Calculated properties

crystal  symmetry  system  experiment  functional  remark  result
SrTa$_2$Pt$_2$  I4/mmm  -  -  r2SCAN  -  phonon-limited basal-plane resistivity at 300 K 16.04 micro-ohm cm; phonon-limited resistivity along the c axis at 300 K 15.04 micro-ohm cm; electron-phonon coupling parameter 0.244; electronic MFP λ$_e$ (T = 300 K) 11.04 nm
Ti4AuAsN2  P-6m2  -  -  r2SCAN  -  phonon-limited basal-plane resistivity at 300 K 28.89 micro-ohm cm; phonon-limited resistivity along the c axis at 300 K 63.65 micro-ohm cm; electron-phonon coupling parameter 0.313; electronic MFP λ$_e$ (T = 300 K) 6.206 nm
TiRhSn  P6$_3$/mmc  -  -  r2SCAN  -  phonon-limited basal-plane resistivity at 300 K 41.94 micro-ohm cm; phonon-limited resistivity along the c axis at 300 K 12.96 micro-ohm cm; electron-phonon coupling parameter 0.504; electronic MFP λ$_e$ (T = 300 K) 4.543 nm
Y$_2$Pt$_3$Cu  R$\bar{3}$m  -  -  r2SCAN  -  phonon-limited basal-plane resistivity at 300 K 34.42 micro-ohm cm; phonon-limited resistivity along the c axis at 300 K 16.94 micro-ohm cm; electron-phonon coupling parameter 0.339; electronic MFP λ$_e$ (T = 300 K) 5.908 nm
HfN (hafnium(III) nitride)  P6$_3$/mmc  -  HfN (Fm-3m): resistivity = 33 μΩ cm (295 K, handbook value); HfN (fcc, Fm-3m): resistivity = 33 μΩ cm  r2SCAN  -  phonon-limited basal-plane resistivity at 300 K 31.95 micro-ohm cm; phonon-limited resistivity along the c axis at 300 K 8.803 micro-ohm cm; electron-phonon coupling parameter 0.427; electronic MFP λ$_e$ (T = 300 K) 8.380 nm
LaNiZnGe$_2$  I$\bar{4}$m2  cell parameters taken from LaPdZnGe$_2$  -  r2SCAN  -  phonon-limited basal-plane resistivity at 300 K 34.96 micro-ohm cm; phonon-limited resistivity along the c axis at 300 K 47.50 micro-ohm cm; electron-phonon coupling parameter 0.481; electronic MFP λ$_e$ (T = 300 K) 6.076 nm
Mg$_2$HfRh$_4$In  P4/mmm  -  -  r2SCAN  -  phonon-limited basal-plane resistivity at 300 K 5.896 micro-ohm cm; phonon-limited resistivity along the c axis at 300 K 4.955 micro-ohm cm; electron-phonon coupling parameter 0.067; electronic MFP λ$_e$ (T = 300 K) 48.31 nm
TiNbC2  R-3m  -  -  r2SCAN  -  phonon-limited basal-plane resistivity at 300 K 19.59 micro-ohm cm; phonon-limited resistivity along the c axis at 300 K 18.60 micro-ohm cm; electron-phonon coupling parameter 0.585; electronic MFP λ$_e$ (T = 300 K) 5.372 nm
La2TeS  R3m  on the lattice of Y2TeS  -  PBEsol  doubtful  phonon-limited basal-plane resistivity at 300 K 19.20 micro-ohm cm; phonon-limited resistivity along the c axis at 300 K 68.92 micro-ohm cm; electron-phonon coupling parameter 0.104; electronic MFP λ$_e$ (T = 300 K) 23.92 nm
HfRhNiZn  I$\bar{4}$m2  -  -  r2SCAN  -  phonon-limited basal-plane resistivity at 300 K 39.67 micro-ohm cm; phonon-limited resistivity along the c axis at 300 K 4.993 micro-ohm cm; electron-phonon coupling parameter 0.226; electronic MFP λ$_e$ (T = 300 K) 11.47 nm
PdAu  R-3m  -  PdAu (alloy, Fm-3m): resistivity = 23.53 μΩ cm (293 K, recommended value from a critical evaluation of measurements)  PBEsol  -  phonon-limited basal-plane resistivity at 300 K 3.942 micro-ohm cm; phonon-limited resistivity along the c axis at 300 K 3.266 micro-ohm cm; electron-phonon coupling parameter 0.139; electronic MFP λ$_e$ (T = 300 K) 33.36 nm
AuAg  R-3m  -  -  r2SCAN  -  phonon-limited basal-plane resistivity at 300 K 2.645 micro-ohm cm; phonon-limited resistivity along the c axis at 300 K 2.792 micro-ohm cm; electron-phonon coupling parameter 0.189; electronic MFP λ$_e$ (T = 300 K) 33.93 nm
PtZn$_2$In  I$\bar{4}$m2  -  -  r2SCAN  -  phonon-limited basal-plane resistivity at 300 K 7.876 micro-ohm cm; phonon-limited resistivity along the c axis at 300 K 15.73 micro-ohm cm; electron-phonon coupling parameter 0.291; electronic MFP λ$_e$ (T = 300 K) 17.10 nm
PdAuIn$_2$  P$\bar{3}$m1  -  -  r2SCAN  -  phonon-limited basal-plane resistivity at 300 K 7.181 micro-ohm cm; phonon-limited resistivity along the c axis at 300 K 16.89 micro-ohm cm; electron-phonon coupling parameter 0.519; electronic MFP λ$_e$ (T = 300 K) 12.29 nm
TiTa2AlC2  P63/mmc  on the lattice of TiMo2AlC2  -  r2SCAN  -  phonon-limited basal-plane resistivity at 300 K 13.66 micro-ohm cm; phonon-limited resistivity along the c axis at 300 K 50.81 micro-ohm cm; electron-phonon coupling parameter 0.264; electronic MFP λ$_e$ (T = 300 K) 10.92 nm
Li$_5$Cd$_4$  P$\bar{3}$m1  cell parameters taken from Li$_5$In$_4$  -  PBEsol  -  phonon-limited basal-plane resistivity at 300 K 12.16 micro-ohm cm; phonon-limited resistivity along the c axis at 300 K 19.00 micro-ohm cm; electron-phonon coupling parameter 0.470; electronic MFP λ$_e$ (T = 300 K) 8.811 nm
Ca$_2$Pd$_3$Cu  R$\bar{3}$m  cell parameters taken from Ca$_2$Pd$_3$Ag  -  PBEsol  -  phonon-limited basal-plane resistivity at 300 K 13.96 micro-ohm cm; phonon-limited resistivity along the c axis at 300 K 9.841 micro-ohm cm; electron-phonon coupling parameter 0.180; electronic MFP λ$_e$ (T = 300 K) 13.50 nm
BaIrNiAu  R3m  -  -  r2SCAN  -  phonon-limited basal-plane resistivity at 300 K 15.23 micro-ohm cm; phonon-limited resistivity along the c axis at 300 K 74.48 micro-ohm cm; electron-phonon coupling parameter 0.530; electronic MFP λ$_e$ (T = 300 K) 17.55 nm
WTa$_2$V$_3$C$_3$  P3m1  -  -  r2SCAN  -  phonon-limited basal-plane resistivity at 300 K 28.23 micro-ohm cm; phonon-limited resistivity along the c axis at 300 K 20.69 micro-ohm cm; electron-phonon coupling parameter 0.351; electronic MFP λ$_e$ (T = 300 K) 7.906 nm
Pd$_3$In$_2$S$_2$  R$\bar{3}$m  -  -  r2SCAN  -  phonon-limited basal-plane resistivity at 300 K 53.41 micro-ohm cm; phonon-limited resistivity along the c axis at 300 K 90.62 micro-ohm cm; electron-phonon coupling parameter 0.660; electronic MFP λ$_e$ (T = 300 K) 7.394 nm
Mo2Zn  P-3m1  -  -  r2SCAN  -  phonon-limited basal-plane resistivity at 300 K 10.19 micro-ohm cm; phonon-limited resistivity along the c axis at 300 K 14.80 micro-ohm cm; electron-phonon coupling parameter 0.275; electronic MFP λ$_e$ (T = 300 K) 12.07 nm
GaAlNAs  P3m1  under 9 GPa  -  PBEsol  -  phonon-limited basal-plane resistivity at 300 K 34.02 micro-ohm cm; phonon-limited resistivity along the c axis at 300 K 43.59 micro-ohm cm; electron-phonon coupling parameter 0.318; electronic MFP λ$_e$ (T = 300 K) 14.04 nm
α-Ti$_3$C$_2$Si  -  -  resistivity = 22.2 μΩ cm (312 MAX phase, ceramic, 298 K), resistivity = 22 μΩ cm (312 MAX phase, 300 K)  r2SCAN  -  phonon-limited basal-plane resistivity at 300 K 17.29 micro-ohm cm; phonon-limited resistivity along the c axis at 300 K 23.49 micro-ohm cm; electron-phonon coupling parameter 0.371; electronic MFP λ$_e$ (T = 300 K) 8.944 nm
Hf$_3$ZnAl$_3$Si$_2$  P$\bar{6}$2m  -  -  r2SCAN  -  phonon-limited basal-plane resistivity at 300 K 64.11 micro-ohm cm; phonon-limited resistivity along the c axis at 300 K 107.4 micro-ohm cm; electron-phonon coupling parameter 0.661; electronic MFP λ$_e$ (T = 300 K) 3.317 nm
Zr$_4$AgSnC$_2$  P$\bar{6}$m2  -  -  r2SCAN  -  phonon-limited basal-plane resistivity at 300 K 33.45 micro-ohm cm; electronic MFP λ$_e$ (T = 300 K) 4.453 nm
BaLuPd$_2$P$_2$  P$\bar{3}$m1  cell parameters taken from BaLaPd$_2$P$_2$  -  r2SCAN  -  phonon-limited basal-plane resistivity at 300 K 17.82 micro-ohm cm; phonon-limited resistivity along the c axis at 300 K 2423 micro-ohm cm; electron-phonon coupling parameter 0.334; electronic MFP λ$_e$ (T = 300 K) 10.67 nm
Nb$_6$CN$_2$  P312  -  -  r2SCAN  -  phonon-limited basal-plane resistivity at 300 K 26.45 micro-ohm cm; phonon-limited resistivity along the c axis at 300 K 20.64 micro-ohm cm; electron-phonon coupling parameter 0.317; electronic MFP λ$_e$ (T = 300 K) 7.484 nm
ZrPdGa  P$\bar{6}$m2  cell parameters taken from NbPdGa  -  PBEsol  -  phonon-limited basal-plane resistivity at 300 K 41.22 micro-ohm cm; phonon-limited resistivity along the c axis at 300 K 10.33 micro-ohm cm; electron-phonon coupling parameter 0.457; electronic MFP λ$_e$ (T = 300 K) 5.627 nm
MgSc$_2$CSn  P4/mmm  -  -  r2SCAN  doubtful  phonon-limited basal-plane resistivity at 300 K 26.98 micro-ohm cm; phonon-limited resistivity along the c axis at 300 K 18.25 micro-ohm cm; electron-phonon coupling parameter 0.090; electronic MFP λ$_e$ (T = 300 K) 30.32 nm
W$_5$TiN$_6$  P$\bar{6}$m2  -  -  PBEsol  -  phonon-limited basal-plane resistivity at 300 K 47.92 micro-ohm cm; phonon-limited resistivity along the c axis at 300 K 191.8 micro-ohm cm; electron-phonon coupling parameter 1.292; electronic MFP λ$_e$ (T = 300 K) 1.822 nm
Mg$_2$Si (dimagnesium silicide)  P$\bar{6}$2m  -  -  PBEsol  -  phonon-limited basal-plane resistivity at 300 K 59.79 micro-ohm cm; phonon-limited resistivity along the c axis at 300 K 20.39 micro-ohm cm; electron-phonon coupling parameter 0.416; electronic MFP λ$_e$ (T = 300 K) 7.891 nm
PdTeSe  P3m1  -  -  r2SCAN  -  phonon-limited basal-plane resistivity at 300 K 24.88 micro-ohm cm; phonon-limited resistivity along the c axis at 300 K 29.92 micro-ohm cm; electron-phonon coupling parameter 0.485; electronic MFP λ$_e$ (T = 300 K) 6.428 nm